* Ag2Cu2Al intermetallic (R3m), +2.4% uniaxial strain along [0001]: GGA-PBEsol lattice constant a 2.766 Å, lattice constant c 32.82 Å, density 8.469 g/cm³, mean distance to the nearest neighbour 2.618 Å, shortest distance from Al to its first shell of neighbours 2.565 Å, longest distance from Al to its first shell of neighbours 2.809 Å
* Y3TiO6 (P-62m), -1% biaxial strain in the (0001) plane: r2SCAN meta-GGA lattice constant a 6.761 Å, lattice constant c 4.268 Å, density 4.036 g/cm³, mean distance to the nearest neighbour 2.056 Å, shortest distance from Ti to its first shell of neighbours 1.890 Å, longest distance from Ti to its first shell of neighbours 2.134 Å
* C54 titanium digermanide (Fddd): GGA-PBEsol lattice constant a 4.993 Å, lattice constant b 8.527 Å, lattice constant c 8.734 Å, density 6.900 g/cm³, mean distance to the nearest neighbour 2.610 Å, shortest distance from Ge to its first shell of neighbours 2.610 Å [measured: a = 8.611, b = 5.031, c = 8.789 Å (powder XRD, on the paper's own axes), density 6.69 g/cm³ (TiSi2 type, X-ray)]
* potassium zinc phosphide K4ZnP2 (R-3m), -0.5% biaxial strain in the (0001) plane: GGA-PBEsol lattice constant a 5.549 Å, lattice constant c 25.96 Å, density 2.041 g/cm³, mean distance to the nearest neighbour 2.806 Å, shortest distance from K to its first shell of neighbours 3.212 Å, longest distance from K to its first shell of neighbours 3.864 Å [measured: unstrained K4ZnP2 (R-3m): a = 5.664, c = 26.101 Å (diffraction)]
* HgZnSSe (P3m1), +1% biaxial strain in the (11-20) plane: GGA-PBEsol lattice constant a 4.043 Å, lattice constant c 6.853 Å, density 6.520 g/cm³, mean distance to the nearest neighbour 2.446 Å, shortest distance from S to its first shell of neighbours 2.410 Å, longest distance from S to its first shell of neighbours 2.515 Å
* Ir2PtCuAl4 (Pm), +2% uniaxial strain along [100]: GGA-PBE lattice constant a 5.486 Å, lattice constant b 2.909 Å, lattice constant c 7.613 Å, density 10.79 g/cm³, mean distance to the nearest neighbour 2.576 Å, shortest distance from Cu to its first shell of neighbours 2.616 Å
* gallium aluminum antimonide GaAlSb2 (P3m1), +1.5% uniaxial strain along [11-20]: GGA-PBEsol lattice constant a 4.328 Å, lattice constant c 21.36 Å, density 4.845 g/cm³, mean distance to the nearest neighbour 2.656 Å, shortest distance from Al to its first shell of neighbours 2.658 Å, longest distance from Al to its first shell of neighbours 2.682 Å
* LiRhIn2 (Fm-3m): GGA-PBEsol lattice constant a 6.426 Å, density 8.497 g/cm³, mean distance to the nearest neighbour 2.783 Å
* HZO (P-4m2): GGA-PBE lattice constant a 3.609 Å, lattice constant c 5.270 Å, density 8.072 g/cm³, mean distance to the nearest neighbour 2.071 Å, shortest distance from Hf to its first shell of neighbours 2.066 Å, longest distance from Hf to its first shell of neighbours 2.066 Å
* Fe4CoPtNi4 intermetallic (Pm), +4.5% biaxial strain in the (001) plane: GGA-PBE lattice constant a 4.599 Å, lattice constant b 2.695 Å, lattice constant c 10.20 Å, density 9.443 g/cm³, mean distance to the nearest neighbour 2.503 Å, shortest distance from Ni to its first shell of neighbours 2.481 Å
* hafnium chromium oxide HfCrO5 (C2), at 8 GPa: GGA-PBEsol (remark: doubtful) lattice constant a 12.31 Å, lattice constant b 4.613 Å, lattice constant c 5.395 Å, density 6.903 g/cm³, mean distance to the nearest neighbour 1.778 Å, mean distance from the Cr site to its 6 nearest neighbours 1.853 Å
* MgLaYO4 (I4mm): r2SCAN meta-GGA lattice constant a 3.829 Å, lattice constant c 12.17 Å, density 5.884 g/cm³, mean distance to the nearest neighbour 2.072 Å, shortest distance from Mg to its first shell of neighbours 1.914 Å, longest distance from Mg to its first shell of neighbours 2.311 Å
* lead zirconate (Amm2), -0.8% uniaxial strain along [100]: GGA-PBE lattice constant a 4.120 Å, lattice constant b 5.929 Å, lattice constant c 6.083 Å, density 7.743 g/cm³, mean distance to the nearest neighbour 2.101 Å, shortest distance from Pb to its first shell of neighbours 2.364 Å [measured: PbZrO3 (Amm2): a = 4.134, b = 5.89, c = 5.897 Å (diffraction, on the paper's own axes); unstrained PbZrO3 (Pbam): density 8.3 g/cm³]
* zirconium disulfide, 2D sheet: GGA-PBEsol lattice constant a 3.633 Å, mean distance to the nearest neighbour 2.550 Å, height between the outermost atoms 2.899 Å, shortest distance from S to its first shell of neighbours 2.550 Å, longest distance from S to its first shell of neighbours 2.550 Å
* lithium copper indium selenide LiCuIn2Se4 (I-4), -2.4% biaxial strain in the (001) plane: GGA-PBE lattice constant a 5.786 Å, lattice constant c 12.23 Å, density 4.996 g/cm³, mean distance to the nearest neighbour 2.495 Å, shortest distance from Se to its first shell of neighbours 2.432 Å, longest distance from Se to its first shell of neighbours 2.637 Å
* PbTi2SnO6 (P4/mmm): GGA-PBEsol lattice constant a 3.914 Å, lattice constant c 7.826 Å, density 7.170 g/cm³, mean distance to the nearest neighbour 2.116 Å